Computed values

Within HSE, Ti2P2O9 (space group P21/c) (+1.6% uniaxial strain along [010], other dimensions held) is found to have a theoretical bandgap of 4.71 eV.

Within GGA-PBEsol, Ba1 Cr1 S2 (space group No. 129) (spins 90° spiral) is found to have a theoretical bandgap of 0.00 eV.

B2 CoFe (space group Pm-3m) was studied in HSE12s, where its theoretical bandgap equals 0.00 eV. In the lab, CoFe (phase not stated) shows a band gap of 0 eV (metallic, no gap).

Within GGA-PBEsol, Cr1 Na1 S2 (space group No. 164) is found to have a theoretical bandgap of 0.89 eV.

Ag2 Co2 In3 Sb3 (space group No. 156) (-3.6% uniaxial strain along [1-100]) was studied in HSE, where its theoretical bandgap equals 0.00 eV.

Al3 Ga2 P8 Sc3 (space group No. 35) (-0.8% biaxial strain in the (001) plane) was studied in TPSS, where its theoretical bandgap equals 0.91 eV.

Fe1 Se2 Tl2 (space group No. 72) (on the lattice of K2FeSe2) was studied in HSE, where its theoretical bandgap equals 1.06 eV.

Ag2 Hf1 O4 Pb1 (space group No. 187) was studied in r²SCAN, where its theoretical bandgap equals 0.46 eV.

Within OFR2, SnMo2Se8 (space group P-3m1) is found to have a theoretical bandgap of 0.00 eV.

Within HSE, BeCd4Se3Te2 (space group Imm2) (on the lattice of BeZn4Se3Te2) is found to have a theoretical bandgap of 1.93 eV.

HfZrV6Ge4 (space group Amm2) (-1.2% biaxial strain in the (001) plane) was studied in HSE, where its theoretical bandgap equals 0.00 eV.

O2 Se1 (space group No. 26) (-0.75% biaxial strain in the (100) plane) was studied in PBE0, where its theoretical bandgap equals 5.90 eV.

Within r2SCAN+SOC, VRh (space group P4/mmm) (+1.12% shear strain between [110] and [001]) is found to have a theoretical bandgap of 0.00 eV.

LuAgO2 (space group P63/mmc) was studied in GGA-PBEsol, where its theoretical bandgap equals 2.22 eV.

ordered W0.75Mo0.25S2 (space group No. 44) (at 4 GPa) was studied in r2SCAN+D3(BJ), where its theoretical bandgap equals 0.83 eV. Measurements on W0.75Mo0.25S2 (alloy, P63/mmc) find a band gap of 2.27 eV (1 layer, 300 K, scanning tunnelling spectroscopy).

Within GGA-PBEsol, Fe3 Mn1 Ni7 Pt1 (space group No. 47) is found to have a theoretical bandgap of 0.00 eV.

Nb7Pt (space group I4/mmm) was studied in vdW-DF3-opt1, where its theoretical bandgap equals 0.00 eV.

In2 O5 Zn2 (space group No. 164) was studied in HSE, where its theoretical bandgap equals 2.41 eV. Measurements on In2 O5 Zn2 (phase not stated) find a band gap of 2.9 eV (3.6e+20 carriers per cm³).

MgCdZn2O4 (space group R3m) (+2% uniaxial strain along [0001], other dimensions held) was studied in GGA-PBEsol, where its theoretical bandgap equals 0.38 eV.

Mn2Rh3Ge (space group P-3m1) (at 6 GPa) was studied in HSE, where its theoretical bandgap equals 0.00 eV.

Ag1 Al2 Cu3 Ga2 Te8 (space group No. 5) (+1.6% biaxial strain in the (001) plane) was studied in GGA-PBEsol, where its theoretical bandgap equals 0.00 eV.

TiIr4In3 (space group I4/mmm) was studied in LDA, where its theoretical bandgap equals 0.00 eV.

Within HSE, Cu2 Se2 Si1 Te1 (space group No. 44) is found to have a theoretical bandgap of 0.99 eV.

Within HSE, Ag15 Cl3 P4 S16 (space group No. 220) (+3% biaxial strain in the (110) plane, other dimensions held) is found to have a theoretical bandgap of 2.37 eV.

Within r2SCAN+rVV10, α-tetrathiafulvalene (C6H4S4) (space group P21/c) (at 0.5 GPa) is found to have a theoretical bandgap of 1.30 eV.

Within HSE06@PBE, Au1 Cs3 Ge4 (space group No. 59) (+1.2% biaxial strain in the (001) plane) is found to have a theoretical bandgap of 1.31 eV.

Ag3 Al2 In1 Se6 (space group No. 82) was studied in HSE, where its theoretical bandgap equals 1.81 eV.

C2H3N (space group No. 14) (at 1.5 GPa) was studied in r2SCAN+D3(BJ), where its theoretical bandgap equals 6.81 eV.

Within GGA-PBEsol, Al1 Pt2 Ti1 (space group No. 123) (on the lattice of TiCu2Al) is found to have a theoretical bandgap of 0.00 eV.

Within DSH, NaBaAgHfS4 (space group P-42c) is found to have a theoretical bandgap of 3.35 eV.

Au2 Cr1 Ni1 (space group No. 119) was studied in PBEsol+DMFT, where its theoretical bandgap equals 0.00 eV.

KCO2H (space group No. 63) was studied in DSH, where its theoretical bandgap equals 9.27 eV.